{"formula": "Eu4La3Pt4Ni12", "sg": "I-42m, no. 121", "xc": "PBE+U", "magnetic moment per atom [μB per atom]": 1.20}
{"formula": "NiO", "case": "sheet", "xc": "GGA-PBE", "magnetic moment per atom [μB per atom]": 0.50}
{"formula": "FePd3", "sg": "P4/mmm, no. 123", "xc": "r²SCAN", "remark": "not the ground state", "magnetic moment per atom [μB per atom]": 1.02, "measured": "FePd3 (Pm-3m): saturation moment per atom = 1.09 μB (experimental moment per formula unit)"}
{"formula": "Co5Ni2SiGe3", "sg": "P-6m2, no. 187", "xc": "GGA-PBEsol", "magnetic moment per atom [μB per atom]": 0.20}
{"formula": "FePtNi", "sg": "P3m1, no. 156", "case": "(0001)-plane biaxial strain: -1%", "xc": "PW91", "magnetic moment per atom [μB per atom]": 1.24}
{"formula": "TiV3O8", "sg": "Cmmm, no. 65", "xc": "HSE03", "magnetic moment per atom [μB per atom]": 0.25}
{"formula": "Sr3CoIrO6", "sg": "C2/c, no. 15", "xc": "r²SCAN", "magnetic moment per atom [μB per atom]": 0.36}
{"formula": "NbTiO4", "sg": "P4/mmm, no. 123", "xc": "SCAN", "magnetic moment per atom [μB per atom]": 0.17}
{"formula": "Ta6V3Co3C2", "sg": "Imm2", "xc": "GGA-PBE", "magnetic moment per atom [μB per atom]": 0.03}
{"formula": "Fe4CoMn2Ni", "sg": "R3m, no. 160", "xc": "DFT-LDA", "magnetic moment per atom [μB per atom]": 1.35}
{"formula": "FeCrSi2", "sg": "P21, no. 4", "case": "+1.5% uniaxial strain parallel to [100]", "xc": "GGA-PBEsol", "magnetic moment per atom [μB per atom]": 0.17}
{"formula": "FeNbSe4", "sg": "P2/m, no. 10", "case": "pressurized to 1 GPa", "xc": "GGA-PBEsol", "magnetic moment per atom [μB per atom]": 0.00}
{"formula": "V3Cr6Co3C2", "sg": "Imm2, no. 44", "xc": "GGA-PBE", "magnetic moment per atom [μB per atom]": 0.00}
{"formula": "Li2NbOsO6", "sg": "R3, no. 146", "xc": "GGA-PBEsol", "magnetic moment per atom [μB per atom]": 0.20}
{"formula": "MnFeAuAl", "sg": "F-43m", "case": "on the lattice of MnFeNiAl", "xc": "HSE", "magnetic moment per atom [μB per atom]": 1.25}
{"formula": "Ca4ScV2O9", "sg": "Fmm2, no. 42", "xc": "r²SCAN", "magnetic moment per atom [μB per atom]": 0.00}
{"formula": "CrMnSb2", "sg": "Pnnm, no. 58", "xc": "DFT-LDA", "magnetic moment per atom [μB per atom]": 1.26}
{"formula": "Rb3LiV2O7", "sg": "C2221, no. 20", "xc": "r²SCAN", "magnetic moment per atom [μB per atom]": 0.00}
{"formula": "LiCoPO4", "sg": "Pnma", "xc": "DFT-LDA", "magnetic moment per atom [μB per atom]": 0.43, "measured": "saturation moment per atom = 0.5143 μB (olivine, orthorhombic, along b, pulsed-field magnetization)"}
{"formula": "monoclinic Cr3Te4", "case": "in the ferromagnetic phase", "xc": "GGA-PBE", "magnetic moment per atom [μB per atom]": 1.42, "measured": "Cr3Te4 (monoclinic, C2/m): saturation moment per atom = 0.986 μB"}
{"formula": "Co3PdPt3", "sg": "R3", "xc": "GGA-PBE", "magnetic moment per atom [μB per atom]": 0.98}
{"formula": "VTaGe2", "sg": "R-3m, no. 166", "xc": "TPSS", "magnetic moment per atom [μB per atom]": 0.29}
{"formula": "Mn3FeF8", "sg": "P-4, no. 81", "xc": "PBE+U", "magnetic moment per atom [μB per atom]": 0.00}
{"formula": "Li2MgMn3O8", "sg": "R-3m, no. 166", "case": "ε = +2.4% along [0001], all other strain components zero", "xc": "GGA-PBEsol", "magnetic moment per atom [μB per atom]": 0.64, "measured": "Li2MgMn3O8 (P4332): net moment = 0.643 μB/atom (roughly, at 1.8 K, by magnetisation measurements, on a polycrystal)"}